{"compound": "ZnGeO3", "space_group": "Amm2", "system": "+3% uniaxial strain along [010]", "method": "HSE06", "computed band-gap energy [eV]": 3.3}
{"compound": "Zr2PS2", "space_group": "C2/m", "method": "r2SCAN+D3(BJ)", "computed band-gap energy [eV]": 0.0}
{"compound": "La4SnSe3", "space_group": "I4/mmm", "system": "+1.6% uniaxial strain along [100]", "method": "HISS", "computed band-gap energy [eV]": 0.0}
{"compound": "Hf2SnGeO8", "space_group": "Cmmm", "method": "evGW0@r2SCAN", "computed band-gap energy [eV]": 4.1}
{"compound": "chalcopyrite AgGaTe2", "system": "+3.6% shear strain between [100] and [001]", "method": "HSE06", "computed band-gap energy [eV]": 1.1, "observed": "unstrained AgGaTe2 (chalcopyrite, I-42d): band gap 1.32 eV (300 K)"}
{"compound": "cubic BN", "method": "TM", "computed band-gap energy [eV]": 4.4, "observed": "band gap 6.35 eV (cubic (c-BN))"}
{"compound": "ordered Sn0.2Ge0.4Si0.4", "space_group": "Imm2", "method": "HSE06", "computed band-gap energy [eV]": 0.5}
{"compound": "Ge3Ga3Sb3SeS2", "space_group": "P31m", "system": "-2% uniaxial strain along [11-20]", "method": "r2SCAN+rVV10", "computed band-gap energy [eV]": 0.5}
{"compound": "Zr2Ru3In", "space_group": "P4/mmm", "system": "on the lattice of Ta2Ru3In", "method": "HISS+SOC", "computed band-gap energy [eV]": 0.0}
{"compound": "NaScAs2O7", "space_group": "C2", "method": "HSE06", "computed band-gap energy [eV]": 5.9}
{"compound": "chalcopyrite CdSnP2", "space_group": "I-42d", "method": "PBEsol", "computed band-gap energy [eV]": 0.4, "observed": "band gap 1.17 eV (chalcopyrite, 298 K, direct)"}
{"compound": "ordered Si0.5Ge0.5", "space_group": "P3m1", "system": "+4.5% biaxial strain in the (0001) plane", "method": "HSE06", "computed band-gap energy [eV]": 0.3, "observed": "Si0.5Ge0.5 (alloy, amorphous): optical gap 1.43 eV (film, hydrogenated a-Si,Ge:H, about 50 at.% Ge, magnetron sputtered, Tauc plot)"}
{"compound": "Ag2InGaSe4", "space_group": "I-42m", "method": "r2SCANh", "computed band-gap energy [eV]": 0.9, "observed": "AgGa0.5In0.5Se2 (alloy, I-42d): band gap 1.4 eV (optical transmission edge)"}
{"compound": "LiInSSe", "space_group": "I212121", "system": "+3% uniaxial strain along [100]", "method": "LDA", "computed band-gap energy [eV]": 1.7}
{"compound": "BaCa2Pb3S6", "space_group": "C2/m", "method": "PBEsol", "computed band-gap energy [eV]": 1.5}
{"compound": "ordered Mg0.5Zn0.5O", "space_group": "R3m", "method": "M06-HF", "computed band-gap energy [eV]": 11.0, "observed": "Mg0.5Zn0.5O (alloy): band gap 4.5 eV (film)"}